Simulation summary

| Formula | Symmetry | Case | Method | V/N [Å³/atom] | measured |
|---|---|---|---|---|---|
| Al1 Ga2 N3 | P3m1, #156 | under biaxial strain of +1% in the (0001) plane | GGA-PBEsol | 11.2 | - |
| spinel CdCr2Se4 | Fd-3m, #227 | +1% strain applied along the [111] axis | CHGNet 0.3.0 (machine-learned potential) | 23.0 | unstrained CdCr2Se4 (Fd-3m): volume 22.12 Å³/atom (diffraction) |
| Hf4TiC2N3 | R3m | +1.5% uniaxial strain along [0001] | GGA-PBEsol | 11.4 | - |
| D022 NbAl3 | I4/mmm | - | PET-OMat-S (machine-learned potential) | 16.0 | - |
| cubic perovskite KZnF3 | - | - | PET-OMat-S (machine-learned potential) | 14.1 | volume 13.29 Å³/atom (diffraction) |
| Bi2 Ni3 Sn2 | C2/m, #12 | under biaxial strain of -0.75% in the (001) plane | GGA-PBEsol | 18.8 | - |
| Ca4Mn9O17 | C2 | - | PBE+U | 12.4 | - |
| skutterudite-type NiSb3 | - | under biaxial strain of -1% in the (110) plane | GGA-PBE | 24.5 | - |
| O6 Sn1 Sr2 Ti1 | Fm-3m, #225 | -1.6% strain applied along the [110] axis | PET-OMat-S (machine-learned potential) | 13.0 | - |
| Cs2 I6 Sn1 | Fm-3m, #225 | -1% strain applied along the [111] axis | GGA-PBE | 48.3 | unstrained Cs2 I6 Sn1 (Fm-3m): volume 43.67 Å³/atom (293 K, diffraction) |
| Mo1 N3 W2 | Amm2, #38 | under biaxial strain of +2% in the (001) plane | r²SCAN | 10.5 | - |
| BaZnBiF | P4/nmm | - | DFT-LDA | 23.1 | - |